When AlGaIn2S6 (P-6m2) is calculated with LAK (remark: doubtful: it includes the strain energy of another functional's geometry), the formation energy from the elements is -0.86 eV atom⁻¹. We ran PET-OMAD-S (machine-learned potential) on Al2In2PAs3 (Cm) and found that its cell volume per atom is 24.7 Å^3/atom. When WRu3O8 (R-3) (+1.6% (0001) biaxial strain) is calculated with DFT (PBEsol), the out-of-plane strain ε⊥ for the (0001) orientation is -1.632 %. When B6P (R-3m) is calculated with WC, the cell volume per atom is 8.9 Å^3/atom. When W is calculated with CHGNet 0.3.0 (machine-learned potential), the cell volume per atom is 16.2 Å^3/atom. Experimentally, W (Im-3m) has a volume of 15.85 Å³/atom (diffraction). We ran DFT (PBE) on fcc Fe (Fm-3m) (remark: not the ground state) and found that its D_calc is 8.678 g cm⁻³, its nearest-neighbor distance averaged over all atoms is 2.472 Å, its lattice parameter a is 3.497 Å and its avg. NN distance at the Fe site (12 neighbors) is 2.472 Å. When it is measured, the density is 7.65 g/cm³ (γ, fcc, high-temperature phase) and a = 3.647 Å (γ, fcc, above 912 C). When ZnCs3Br5 (I4/mcm) (-4.5% biaxial strain in (001), no Poisson relaxation) is calculated with DFT (r2SCAN), the electron effective mass m* is 0.42 m_0. We ran DFT (r2SCAN) on C15 Ni2La (Fd-3m) and found that its DOS within ~0.2 eV of EF is 0.552 states/eV per atom. When BiPtY (F-43m) (+1.6% axial strain in the [001] direction) is calculated with MACE-MPA-0+D3(BJ) (machine-learned potential) (remark: without LO-TO splitting), the highest Γ-point phonon frequency is 157 cm⁻¹. When Cr2O2Se (I4_1md) (P = 4.5 GPa) is calculated with DFT (r2SCAN), the cell volume per atom is 13.7 Å^3/atom. We ran DFT-LDA on SnGe6C (P3m1) (+3% axial strain in the [0001] direction) and found that its cell volume per atom is 20.5 Å^3/atom. When InV3O6 (R3) (in the V3GaO6 lattice) is calculated with PW91, the total magnetic moment per atom is 0.20 μ_B/atom.